Crystal & Symmetry & Case & Theory & Calculated minimum vertical band gap [eV] & measured \\
\hline
α-sodium aluminate & - & +0.5% axial strain in the [1$\bar{1}$00] direction & PBE+D3 & 5.012 & - \\
trigonal LaLuO$_{3}$ (lanthanum lutetium oxide) & P3m1, No. 156 & +0.8% axial strain in the [0001] direction & DFT-PBE & 4.446 & LaLuO3 (Pnma): optical gap 5.6 eV (at an unstated temperature, on a single crystal) \\